crystal  symmetry  case  functional  calculated band gap E_g [eV]  measured
HfZrGe₄Si₂O₁₆  C2/m  -  PBE  1.78  -
wurtzite AlN  -  shear strain of +1.5% between the [0001] and [11̄00] directions  PBE  4.17  unstrained AlN (wurtzite, P63mc): band gap = 6.2 eV (298 K)
ordered MoS₁.₅Se₀.₅  P2₁/m  -  HSE06@PBE  1.29  MoS1.5Se0.5 (alloy, P63/mmc): optical gap = 1.79 eV (1 layer, photoluminescence)
Hf2ZrTiS8  P2/m  +1.5% uniaxial strain along [010]  HSE06  1.15  -
MgPb₂S₂Se  Imm2  (100)-plane biaxial strain: +1.5%  HSE06  1.22  -
BaZrIr₆Si₄  P6/mmm  -  SCAN  0.00  -
MoS₂  -  isolated sheet  LDA  1.87  -
cubic perovskite BaTiO₃  -  -  PBEsol  1.73  band gap = 3.41 eV (thermal gap from high-temperature equilibrium conductivity (above 600 C), conductivity minimum vs PO2)
ordered Hf₀.₂₅Zr₀.₇₅O₂  Pmm2  shear strain of +4.5% between the [100] and [010] directions  HSE06@PBE  5.98  -
Mg₂CrMoO₈  Amm2  -  WC  2.63  -
GaAlN2  P3m1  P3m1 order with 33% unlike pairs  GW (G₀W₀@PBE)  3.88  -
ordered SnS₁.₇₅Te₀.₂₅  R3m  -  GLLB-SC  0.80  -
BeHgS₂  R3m  -  PBE0@PBE  2.47  -
Ga2SbAsSe3Te3  -  sheet  PBEsol  0.15  -
ZrSiO₄  P6₃mc  -  r2SCAN  5.46  ZrSiO4 (phase not stated): band gap = 6.5 eV
NiO  P6₃/mmc  -  HSE03  4.04  NiO (rocksalt, Fm-3m): band gap = 3.8 eV (reflectance)